Compound  Space group  Case  measured  Functional  Enthalpy of formation [eV atom⁻¹]
Yb4Bi3  I-43d  -  -  r2SCAN+rVV10  -1.07
LuCuTe2  P3m1  -  -  r2SCAN+rVV10  -0.96
cubic RbClO3  P213  -  RbClO3 (R3m): formation enthalpy -392.4 kJ/mol (298 K)  PBE  -0.72
trigonal BiCuTeBr2  P-3m1  -  -  HSEsol  -0.48
MnPtF8  C2  -  -  r2SCAN+U  -1.95
SI2O6  C2/c  -  -  r2SCAN+rVV10  -0.72
tetragonal Rb3CuC4  I-4m2  -  -  r2SCAN  0.22
B2 HfCo  -  no spin  HfCo (Pm-3m): formation enthalpy -95 kJ/mol (experimental value quoted from Guo and Kleppa)  r2SCAN  -0.23
Y2AlSi2  Immm  -  -  r2SCAN  -0.78
hexagonal NaRaAs  P-62m  -  -  r2SCAN+rVV10  -0.98
monoclinic Te4O11F2  C2/c  -  -  r2SCAN  -1.09
Mo6Ni6C  Fd-3m  -  -  r2SCAN  -0.08
TiSiP  P4/nmm  -  -  r2SCAN  -0.70
tetragonal Co(VO)2(PO4)2·4H2O  I4/m  -  -  r2SCAN+U  -1.82
tetragonal Sr2MnSbO6  I4/m  -  -  r2SCAN+U  -2.53
BeTi(PO4)2  C2  -  -  r2SCAN  -2.69
monoclinic LiCu9Fe10O20  P2/m  -  -  r2SCAN+U  -1.31
orthorhombic MoMnP  Pnma  -  -  r2SCAN  -0.50
CrRuCl6  R-3  -  -  r2SCAN+U  -1.08
tetragonal Na2CaV2O6  I4/mmm  -  -  r2SCAN+U  -2.54
triclinic CsLiHg2Br6  P1  -  -  r2SCAN+rVV10  -1.09
cubic Ta5Co8Ga3  Pm-3m  -  -  r2SCAN  -0.29
monoclinic NaYSiSe4  P21  -  -  r2SCAN+rVV10  -1.34
hexagonal ScPt3B2  P6/mmm  no spin  -  r2SCAN  -0.52
K2NiCl6  P63mc  -  -  r2SCAN+rVV10  -1.46
orthorhombic SrReO4Cl  Pmn21  -  -  r2SCAN  -2.34
Cs2HgFe(CN)6  Fm-3m  -  -  r2SCAN+rVV10  -0.04
tetragonal GaTaO4  I41md  -  -  r2SCAN+rVV10  -2.70
tetragonal MoCr2Si6  I4/mmm  -  -  r2SCAN  -0.32
rhombohedral Ni3OsO6  R3  -  -  r2SCAN  -1.14
monoclinic Co2WCl7  Pm  -  -  r2SCAN+U  -1.05
LuScFe3Co  R3m  -  -  r2SCAN  -0.20